Simulation summary

Q: What does vdW-DF-cx give for trigonal Hf3W3Al2C4 (P3m1, #156)?
A: The mean density of states in a window of roughly ±0.4 eV centred on EF is 0.408 states/eV per atom.

Task: estimate the r2SCAN meta-GGA result for monoclinic Bi2RuFeO6 (C2/m, #12) (at 3 GPa).
Answer: mean atomic volume 12.4 Å³ per atom

Q: What does DFT (PBE) give for hexagonal tin monoselenide (P63/mmc, #194)?
A: The mean atomic volume is 28.3 Å³ per atom.
As measured, SnSe (Fm-3m) has a volume of 27.27 Å³/atom (diffraction).

Q: What does HSE06@PBE give for monoclinic ordered Si0.5Ge0.5 (Pm, #6) (-0.8% uniaxial strain along [010])?
A: The calculated band gap Eg is 0.77 eV.
Experiment gives Si0.5Ge0.5 (alloy, amorphous) an optical gap of 1.43 eV (film, hydrogenated a-Si,Ge:H, about 50 at.% Ge, magnetron sputtered, Tauc plot).

Q: What does DFT (PBEsol) give for cubic hafnium oxysulfide (P213, #198) (remark: without LO-TO splitting)?
A: The highest optical phonon frequency at Γ is 606 cm-1.

Task: estimate the rigid-ion Morse (force field) result for monoclinic ordered Sn0.25Si0.75O2 (C2/m, #12).
Answer: mean atomic volume 9.2 Å³ per atom

Task: estimate the optB86b-vdW result for TiTa3C4 (Pmmm) (remark: doubtful: it includes the strain energy of another functional's geometry).
Answer: enthalpy of formation -0.80 eV atom⁻¹

Q: What does SCAN give for fluorite-type cobalt disilicide (Fm-3m, #225)?
A: The mean atomic volume is 12.4 Å³ per atom.
Experiment gives it a volume of 12.87 Å³/atom (diffraction).

Task: estimate the DFT (PBEsol) result for SnSi3Ge4 (I-42m) (+1.2% shear strain between [001] and [110]) (remark: without LO-TO splitting).
Answer: highest optical phonon frequency at Γ 401 cm-1

Task: estimate the DFT (PBE) result for chalcopyrite MgSiP2 (I-42d) (+1.6% uniaxial strain along [001], other dimensions held).
Answer: conduction-band effective mass 0.36 m₀

Task: estimate the r2SCAN meta-GGA result for hexagonal Mg3Sc (P63/mmc, #194).
Answer: mean atomic volume 25.7 Å³ per atom

Task: estimate the r2SCAN meta-GGA result for trigonal ZnAl2 (P-3m1, #164) (-3% biaxial strain in the (0001) plane, other dimensions held).
Answer: mean density of states in a window of roughly ±0.2 eV centred on EF 0.328 states/eV per atom, Fermi velocity averaged over the Fermi surface 13.02 10⁵ m/s, strain energy per atom 24.25 meV per atom and mean in-plane stress (negative in compression) -8.546 GPa

Task: estimate the PET-OMAD-S (machine-learned potential) result for trigonal Mg3Hg2ZnSe6 (P3m1, #156) (remark: without LO-TO splitting).
Answer: highest optical phonon frequency at Γ 302 cm-1

Q: What does DFT (PBE) give for zinc-blende gallium bismuthide (-1% biaxial strain in the (110) plane)?
A: The mean density of states in a window of roughly ±0.2 eV centred on EF is 0.126 states/eV per atom, the strain energy per atom is 1.415 meV per atom and the mean in-plane stress (negative in compression) is -0.662 GPa.

Task: estimate the r2SCAN meta-GGA result for Ta2NbAl9 (C2/m).
Answer: mean density of states in a window of roughly ±0.4 eV centred on EF 0.138 states/eV per atom

Q: What does DFT (PBE) give for WNbVSi6 (P2)?
A: The average of the 10 shortest interatomic distances from the W site is 2.656 angstrom.

Task: estimate the DFT (PBEsol) result for tetragonal Cs2SrV4O12 (P4/mmm, #123) (at 3 GPa) (remark: without LO-TO splitting).
Answer: highest optical phonon frequency at Γ 1016 cm-1

Task: estimate the EAM (force field) result for Pt2NiCu3 (Cm) (-2% biaxial strain in the (001) plane).
Answer: strain energy per atom 9.690 meV per atom and mean in-plane stress (negative in compression) -6.757 GPa

Task: estimate the PW91 result for tetragonal TiWO5 (I4mm, #107) (on the lattice of SnWO5) (remark: doubtful).
Answer: conduction-band effective mass 0.40 m₀

Q: What does DFT (PBEsol) give for B3AsSb2 (P3m1)?
A: The enthalpy of formation is 0.29 eV atom⁻¹.

Q: What does r2SCAN meta-GGA give for L21 Ni2CuSn?
A: The mean atomic volume is 12.9 Å³ per atom.
In the lab, Ni2CuSn (Fm-3m) shows a volume of 13.05 Å³/atom (diffraction).

Q: What does DFT (PBEsol) give for a 2D form of Bi2Te2Se (-1% biaxial strain in its plane)?
A: The lowest q = 0 optical phonon frequency ν_opt (minus sign if imaginary) is 39.88 cm-1.

Q: What does HSE06@PBE give for rhombohedral potassium germanium iodide (R3m, #160)?
A: The calculated lowest direct bandgap is 1.395 eV.

Q: What does DFT (PBEsol) give for a 2D form of Sb2SeTe2 (+1% uniaxial strain along a shortest lattice vector)?
A: The electron affinity (EA) is 4.36 eV.